Q: What does HSE06 hybrid DFT give for Cu1 Ga2 Li1 S2 Se2 (space group C2, no. 5)?
A: The V/N is 21.0 Å^3/atom.

Task: estimate the DFT (PBEsol) result for rock-salt magnesia (uniaxial [110] strain of +0.8%) (remark: without LO-TO splitting).
Answer: highest phonon wavenumber at q = 0 (without LO–TO splitting) 396 1/cm
As measured, unstrained MgO (rocksalt, Fm-3m) has a highest zone-centre phonon of 396 cm⁻¹ (single crystal, 300 K, infrared spectroscopic ellipsometry).

Task: estimate the HSE06 hybrid DFT result for half-Heusler TaIrGe (-1% biaxial strain parallel to (110)).
Answer: calculated direct band gap 2.423 eV

Q: What does r2SCAN meta-GGA give for C5 Zr6 (space group C2/m, no. 12)?
A: The V/N is 14.3 Å^3/atom.

Task: estimate the r2SCAN meta-GGA result for Al3 Bi1 In4 P6 (space group Cm, no. 8) (remark: doubtful).
Answer: m_h* (harmonic average over directions) 0.230 m0

Task: estimate the PBEsol+D3 result for Al3 As1 In3 P5 (space group Cm, no. 8) (remark: doubtful: it includes the strain energy of another functional's geometry).
Answer: E_f -0.35 eV per atom

Task: estimate the CHGNet 0.3.0 (machine-learned potential) result for Ge3 Y1 (space group Cmcm, no. 63) (uniaxial [010] strain of +1%) (remark: without LO-TO splitting).
Answer: highest phonon wavenumber at q = 0 (without LO–TO splitting) 188 1/cm

Task: estimate the PET-MAD-S 1.6 (machine-learned potential) result for Mg1 P1 Rb1 (space group P4/nmm, no. 129).
Answer: B_0 29 GPa

Task: estimate the r2SCAN+D3(BJ) result for Cu1 Li1 Na1 P1 S4 (space group I-4, no. 82).
Answer: lowest optical-branch frequency at the BZ center (negative for an imaginary mode) 73.05 1/cm, average electronic part of the relative permittivity 5.151, orientationally averaged refractive index in the long-wavelength limit 2.270 and optical birefringence (extraordinary minus ordinary) -0.007

Task: estimate the HSE06 hybrid DFT result for Au1 Cu1 Ta1 Zn1 (space group F-43m, no. 216).
Answer: B_0 170 GPa

Task: estimate the SevenNet-l3i5 (machine-learned potential) result for Cu1 Ga1 Mn1 (space group P63/mmc, no. 194) (+0.8% biaxial strain parallel to (11-20)) (remark: without LO-TO splitting).
Answer: highest phonon wavenumber at q = 0 (without LO–TO splitting) 238 1/cm

Q: What does r2SCAN meta-GGA give for Al3 As1 In1 P3 (space group P3m1, no. 156) (remark: without LO-TO splitting)?
A: The highest phonon wavenumber at q = 0 (without LO–TO splitting) is 456 1/cm.

Task: estimate the DFT (PBEsol) result for TaAu5 (space group C2/m).
Answer: lowest optical-branch frequency at the BZ center (negative for an imaginary mode) 56.94 1/cm

Q: What does r2SCAN meta-GGA give for Ni2 Si1 Ti2 (space group Immm, no. 71)?
A: The density is 5.976 g cm⁻³, the average nearest-neighbor distance is 2.374 Å, the cell length a is 3.764 Å, the lattice parameter b is 4.773 Å, the c-axis lattice parameter is 7.461 Å and the average distance from the Ti site to its 15 nearest neighbors is 2.849 Å.

Q: What does r2SCAN meta-GGA give for YBi3O4Se2 (space group Amm2) (+1% biaxial strain in the (001) plane, other dimensions held)?
A: The elastic strain energy is 2.829 meV atom⁻¹ and the mean in-plane stress σ_∥ (positive = tensile) is 2.379 GPa.

Q: What does DFT (PBEsol) give for Ba1 F2 Sr1 (space group R-3m, no. 166) (+3% biaxial strain parallel to (0001)) (remark: without LO-TO splitting)?
A: The highest phonon wavenumber at q = 0 (without LO–TO splitting) is 282 1/cm.

Q: What does r2SCAN meta-GGA give for Hf2Ni (space group I4/mcm)?
A: The V/N is 17.7 Å^3/atom.
Experiment gives Hf2Ni (I4/mcm) a volume of 17.95 Å³/atom (diffraction).

Q: What does DFT-LDA give for Al3 As1 P2 (space group I-4m2, no. 119) (+0.5% biaxial strain parallel to (110))?
A: The calculated direct band gap is 1.723 eV.

Q: What does HSE06 hybrid DFT give for AuCu2PSe4 (space group I-42m) (on the lattice of AgCu2PSe4)?
A: The calculated VBM–CBM gap is 0.81 eV.

Q: What does MACE-MPA-0 (machine-learned potential) give for F6 Ni1 Sn1 (space group R-3, no. 148) (at 5 GPa)?
A: The V/N is 12.1 Å^3/atom.
Measurements on F6 Ni1 Sn1 (R-3) at ambient pressure find a volume of 13.18 Å³/atom (diffraction).

Task: estimate the DFT (PBEsol) result for Cd2Be4S5Se (space group R3m) (remark: without LO-TO splitting).
Answer: highest phonon wavenumber at q = 0 (without LO–TO splitting) 640 1/cm

Task: estimate the HSE06 hybrid DFT result for Al1 As2 Ga2 In1 Sb2 (space group Cm, no. 8) (uniaxial [001] strain of -1%).
Answer: calculated VBM–CBM gap 0.92 eV

Task: estimate the DFT (PBEsol) result for Al1 Pd3 Pt4 (space group I4/mmm, no. 139).
Answer: density of states N(E) averaged over approximately E_F ± 0.2 eV 1.099 states/eV per atom, G_VRH 74.43 GPa, E_Hill 202.3 GPa, C11 303.3 GPa, C12 221.9 GPa and C13 199.6 GPa

Q: What does MS-PBEl give for BaZnO2 (space group Cmcm) (at 5 GPa)?
A: The calculated direct band gap is 2.703 eV.